Computed values

Formula & Space group & Case & Theory & Remark & Result & observed \\
\hline
Nb2Co2CuAg & Pmma & - & WC & - & calculated bandgap energy 0.00 eV & - \\
Hf5ZrN6 & P4/mmm & - & DFT-PBE & - & density of states within about 0.4 eV of the Fermi energy 0.296 states/eV per atom & - \\
monoclinic Hf2ZrNiSi4 & Pm, No. 6 & - & DFT-PBEsol & - & density of states within about 0.2 eV of the Fermi energy 0.495 states/eV per atom & - \\
tetragonal Li4NbO4 & I4/m, No. 87 & +0.5% uniaxial strain along [100] & DFT-PBE & - & density of states within about 0.2 eV of the Fermi energy 0.032 states/eV per atom; E_strained − E_unstrained 0.055 meV per atom; axial stress under uniaxial loading (tensile positive) 0.385 GPa & - \\
orthorhombic ordered Cs0.5Rb0.5AlBr0.5Cl2.5 & Imm2, No. 44 & - & PBE+D3 & - & enthalpy of formation -1.69 eV atom⁻¹ & - \\
TaNbC2 & P-6m2 & - & DFT-PBE & - & cell volume per atom 11.5 Å³/atom & - \\
monoclinic MnFeTa2O8 & Cm, No. 8 & - & DFT-r2SCAN & - & magnetization M 0.08 μB/atom & - \\
MnAl2B6 & R-3m & - & MACE-MPA-0 (machine-learned potential) & - & C44 53.95 GPa; VRH Poisson's ratio 0.334; isotropic aggregate VP 9.719 km/s; vt (polycrystal) 4.848 km/s; ΘD (elastic) 805.3 K & - \\
monoclinic Sr2HfRuO6 & C2/m, No. 12 & -2% biaxial strain in the (001) plane & MACE-MPA-0 (machine-learned potential) & - & E_strained − E_unstrained 7.442 meV per atom; average in-plane normal stress (+ tensile, − compressive) -4.501 GPa & - \\
rhombohedral CsPbCl3 & R3m, No. 160 & - & DFT-PBEsol & without LO-TO splitting & ω_max(Γ) 139 1/cm & - \\
tetragonal CsLaSb2O7 & P4/mmm, No. 123 & - & HSE06@PBE & - & calculated bandgap energy 1.80 eV & - \\
monoclinic ScGa2Al3N6 & C2/m, No. 12 & - & DFT-PBEsol & - & cell volume per atom 9.2 Å³/atom & - \\
γ-Si3N4 & Fd-3m & - & DFT-PBEsol & - & enthalpy of formation -1.18 eV atom⁻¹ & formation enthalpy = -776 kJ/mol (powder, oxide melt drop solution calorimetry) \\
CuScS2 & Pmn21 & on the lattice of CuGaS2 & AM05 & - & calculated bandgap energy 0.80 eV & unstrained CuScS2 (P3m1): band gap = 1.8 eV (optical absorption) \\
cubic Nb & Fm-3m, No. 225 & - & DFT-r2SCAN & doubtful & density of states within about 0.2 eV of the Fermi energy 1.365 states/eV per atom & - \\
cubic Mg3Sb2P4 & P-43m, No. 215 & +2.4% biaxial strain in the (001) plane & DFT-r2SCAN & - & lowest zone-center optical phonon frequency (negative if imaginary) 63.75 1/cm & - \\
monoclinic In3Cu5O4 & C2/m, No. 12 & - & MACE-MPA-0 (machine-learned potential) & - & cell volume per atom 16.7 Å³/atom & - \\
rhombohedral AgCuCl2 & R-3m, No. 166 & - & GFN1-xTB (tight binding) & without LO-TO splitting & ω_max(Γ) 245 1/cm & - \\
Pt & - & - & GFN1-xTB (tight binding) & - & cell volume per atom 17.3 Å³/atom & volume = 15.08 Å³/atom (diffraction) \\
rhombohedral CrNi3 & R-3m, No. 166 & -1.2% biaxial strain in the (0001) plane & PET-OMat-S (machine-learned potential) & - & cell volume per atom 10.7 Å³/atom & - \\
trigonal MnCoSeTe & P3m1, No. 156 & +1.5% uniaxial strain along [0001] & DFT-PBEsol & - & strain averaged over the two transverse directions -0.618 % & - \\
tetragonal TeSe & P4/mmm, No. 123 & -2.25% uniaxial strain along [110], other dimensions held & DFT-PBEsol & - & density of states within about 0.2 eV of the Fermi energy 0.518 states/eV per atom; ⟨vF⟩ 14.44 10⁵ m/s & - \\
orthorhombic Nb4CN3 & Cmmm, No. 65 & +1.12% shear strain between [001] and [010] & DFT-PBEsol & - & density of states within about 0.2 eV of the Fermi energy 0.400 states/eV per atom; E_strained − E_unstrained 0.552 meV per atom; shear stress 1.465 GPa & - \\
h-TiAl2 & - & -1% uniaxial strain along [010] & EAM (force field) & without LO-TO splitting & ω_max(Γ) 399 1/cm & - \\